DFT results

Crystal  Symmetry  System  Method  Remark  Result  measured
β-cristobalite silica  #122  -  DFT-HSE06  -  mean atomic volume 15.4 Å^3/atom  SiO2 (P3221): volume = 12.57 Å³/atom (diffraction)
CdSn7Nb8O28  #5  -  r2SCANh  -  calculated bandgap 2.84 eV  -
Rb3GeTe3  #15  (010) facet  the study of adsorption in HSE06+D4 (starting from r2SCAN+rVV10's structures)  -  energy of adsorption of CO from the D4-corrected HSE06 hybrid functional -0.27 eV  -
AgMgGaTe3  #20  -  DFT-r2SCAN  -  bulk elastic modulus 42 GPa  -
BaCa(O2)2  C2/m  -  r2SCAN+rVV10  -  calculated bandgap 3.01 eV  -
Sr4Zr3TiO12  #4  (010) facet  DFT-r2SCAN  -  surface energy σ 1.25 J m-2  -
Ta5Os  #12  -  DFT-r2SCAN  -  density 17.63 g cm⁻³; decomposition energy ΔEd (compound minus competing phases) 7 meV per atom; E_coh per atom 8.23 eV per atom; density of states at the Fermi level 0.68 per eV per atom  -
Sc2Au2Sn  #127  (100) facet  r2SCAN+rVV10  -  electron work function 4.44 eV  -
Mg2WO5  #63  (001) facet  DFT-r2SCAN  -  surface energy σ 0.74 J m-2  -
Ba4NiRe2O12  #160  neutral vacant O site  DFT-r2SCAN  -  total magnetic moment change ΔM upon vacancy formation -2 μB  -
La4CoIn  #216  -  DFT (LDA)  -  density 7.59 g cm⁻³; decomposition energy ΔEd (compound minus competing phases) 27 meV per atom; density of states at the Fermi level 1.24 per eV per atom  -
Li4Sn3S8  #166  -  DFT-HSE06  -  calculated bandgap 1.91 eV  -
CsNdCuTe3  #63  (100) facet  DFT-r2SCAN  -  electron work function 4.33 eV  -
ZnMo2Re2S8  #44  -  an optimally tuned hybrid (PBE-based)  -  optimally tuned short-range exact-exchange fraction 7.6 %; spread of the Wannier function used for tuning 3.08 Å²  -
Y2Co2Ga  #71  -  DFT-r2SCAN  -  density 6.44 g cm⁻³; decomposition energy ΔEd (compound minus competing phases) 70 meV per atom; E_coh per atom 4.43 eV per atom; density of states at the Fermi level 0.35 per eV per atom  -
TiMn2Ga5  #139  -  DFT-r2SCAN  -  energy cost of the most favourable interchange of two atoms of different species 0.79 eV  -
Sc3Ir4Ga8  #225  neutral vacant Ga site  DFT-r2SCAN  -  total magnetic moment change ΔM upon vacancy formation 0.00 μB  -
HfTiC2  R-3m  compare: mixture  PBEsol against the same mixture relaxed again  -  formation energy with respect to competing phases (PBEsol) 46 meV per atom  -
Cu2MoO4  #70  N substitutional on O  r2SCAN, against HSE06's band edges  -  min(ET − EV, EC − ET) for the deepest defect level 0.93 eV; dopant acceptor ionization energy EA − EV 0.93 eV  -
SmRh3Si2  #191  -  DFT-r2SCAN  -  ΔHf -1.09 eV per atom  -
chromium arsenide (CrAs)  #194  (20-21) facet  DFT-r2SCAN  -  electron work function 4.82 eV  -
petedunnite (CaZnSi2O6)  #15  -  G₀W₀@r2SCAN (with r2SCAN's spin-orbit coupling added)  -  calculated Eg^dir (G0W0+SOC) 7.57 eV; calculated difference between the direct and fundamental band gaps (G0W0+SOC) 0.23 eV  -
Cs2GeCl6  Fm-3m  -  G₀W₀@r2SCAN  -  calculated difference between the direct and fundamental G0W0 band gaps without excitonic effects 0.00 eV  -
Sr24Hf5TiO36  #147  -  DFT-r2SCAN  -  density 5.87 g cm⁻³; decomposition energy ΔEd (compound minus competing phases) 66 meV per atom; E_coh per atom 5.96 eV per atom  -
Ra2V3O9  #9  -  r2SCAN+U  -  ΔHf -2.81 eV per atom  -
Th5Cu6  Cmmm  -  DFT-r2SCAN  -  mean atomic volume 21.8 Å^3/atom  -
Lu3Ge4  Cmcm  -  DFT-r2SCAN  -  ΔHf -0.76 eV per atom  -
Cd3Zn2TeSe4  #44  -  r2SCAN with spin-orbit coupling  -  r2SCAN spin splitting at the valence band maximum 4 meV; r²SCAN linear spin-splitting constant α_VBM 0.41 eV Å; relative weight of the Rashba component in the r2SCAN valence-band-edge spin texture 61 %; fraction of the valence-band-edge spin texture along a single axis (r2SCAN) 99 %; r2SCAN overall share of valence-band-edge spins along a single axis 98 %  -
ScTi4N6  #63  -  DFT-r2SCAN  -  G 157 GPa; Young's modulus 389 GPa  -
post-perovskite calcium stannate  -  -  DFT-HSE06  -  calculated smallest direct gap 4.39 eV; calculated band-gap energy (incl. SOC) 4.39 eV  CaSnO3 (Pnma): band gap = 4.6 eV (powder, diffuse reflectance)
La5Ga2Bi  #140  (001) facet  RPBE  on (001), with the saddle 2.02 eV below the gas  activation barrier Ea for dissociating gaseous CO2 on the surface, calculated with the RPBE functional 0.00 eV  -
CuPt(CN)4  #63  -  r2SCAN+rVV10  -  magnetic moment 0.00 Bohr magnetons per atom  -